Calculated properties

SrNiF$_4$ (Cmc2$_1$, no. 36), (010) slab, 7.2 Å thick film by PET-OMat-S+D3(BJ) (machine-learned potential) (remark: not the ground state) => surface energy 0.5 J m-2
Hf$_2$TiSnZn$_2$N$_2$ (Amm2, no. 38) by optB86b-vdW (remark: doubtful: it includes the strain energy of another functional's geometry) => enthalpy of formation -0.5 eV per atom
Mg$_2$Cd$_2$S$_3$Se (P3m1, no. 156), point defect Hg$_{\mathrm{Cd}}$ (next to 1 S and 3 Se), 1 of 8 replaced by MN15-L => computed maximum gap around the Fermi energy 1.762 eV, computed energy gap between occupied and unoccupied states 1.762 eV
nickel molybdate (Cmcm, no. 63) by optB88-vdW => largest single-site spin moment (m$_{max}$) 1.550 μ_B [measured: NiMoO4 (C2/m): ordered moment 1.45 μB (for Ni, 1.5 K, neutron powder diffraction)]